Ga2In3Sb5 [Cm] by PET-MAD-S 1.6+D3(BJ) (machine-learned potential) -> shear modulus (Hill average) 23.77 GPa, Young's modulus (Hill average) 60.79 GPa, Poisson's ratio (Hill average) 0.279, Vickers hardness (empirical estimate) 3.589 GPa, longitudinal speed of sound in a polycrystal 3.693 km/s, transverse speed of sound in a polycrystal 2.045 km/s
AgCrF3 [I4/mcm], spins ferromagnetic by DFT-PBEsol -> lattice constant a 5.600 Å, lattice constant c 8.127 Å, density 5.651 g/cm³, mean distance to the nearest neighbour 2.133 Å
MoFeAl6 [C2/m] by DFT-PBEsol -> shortest distance from Mo to its first shell of neighbours 2.716 Å, longest distance from Mo to its first shell of neighbours 2.830 Å
Fe6GeSi [P4/mmm], +2% biaxial strain in the (001) plane by DFT-r2SCAN -> density of states within about 0.2 eV of the Fermi level 0.458 states/eV per atom, spin polarisation near the Fermi level -0.90 %, largest spin moment on one atom 2.704 μB
4H-zinc sulfide [P63mc], -0.75% biaxial strain in the (0001) plane by PBE+D3(BJ) -> energy relative to the unstrained cell 0.855 meV/atom, mean in-plane stress, positive in tension -0.847 GPa
Ga5P2As2Sb [Imm2] by DFT (LDA) -> hole mass (harmonic mean over directions) 0.101 m_e
hafnium silicate [P-3m1] by CHGNet 0.3.0 (machine-learned potential) -> volume 22.6 Å³/atom [experiment: HfSiO4 (I41/amd): volume 10.73 Å³/atom (diffraction)]
Ga3InO6 [R3], -2.25% uniaxial strain along [0001] by DFT-PBEsol -> lattice constant a 5.163 Å, lattice constant c 13.39 Å, density 6.767 g/cm³, mean distance to the nearest neighbour 1.952 Å, shortest distance from O to its first shell of neighbours 1.926 Å, longest distance from O to its first shell of neighbours 2.264 Å